RbScTeSe (P1) / PET-MAD-S 1.6 (machine-learned potential) / volume 30.9 A^3/atom
monoclinic ZrTaIr2 (#6) / r²SCAN / volume 17.3 A^3/atom
cubic Ca2AgSi (#225) / GGA-PBEsol / volume 22.9 A^3/atom
rhombohedral MgSn4Se5 (#166), +1% biaxial strain in the (0001) plane / SCAN+rVV10 / volume 26.0 A^3/atom
monoclinic Mg3Zn3S2Te3Se (#8), -2% uniaxial strain along [010] / r²SCAN / volume 26.2 A^3/atom
tetragonal Cs2PdH4 (#136) / r2SCAN+D3(BJ)-ATM / volume 23.9 A^3/atom
Li2CaGeSe2S2 (Fmm2) / r2SCAN+SOC / volume 21.3 A^3/atom
HfZrTa2Ge2 (I4mm) / r2SCAN+SOC / volume 18.4 A^3/atom
tetragonal BeZn3Te4 (#121) / PET-OMAD-S+D3(BJ) (machine-learned potential) / volume 25.4 A^3/atom
tetragonal PdAg3 (#139) / r2SCAN+SOC / volume 16.6 A^3/atom
triclinic Bi3SbO8 (#2) / GGA-PBEsol / volume 13.6 A^3/atom
orthorhombic Na2Pt3Se4 (#69) / HSE / volume 23.7 A^3/atom
tetragonal Zr4PdPt (#123) / GGA-PBEsol / volume 19.4 A^3/atom
orthorhombic MgMoO4 (#63) / optPBE-vdW / volume 13.4 A^3/atom; vs measured: MgMoO4 (C2/m): volume 13.23 Å³/atom (293 K, diffraction)
monoclinic BiSbTe3 (#10) / optB88-vdW / volume 35.6 A^3/atom
cubic V6AgNi (#200) / GGA-PBEsol / volume 13.1 A^3/atom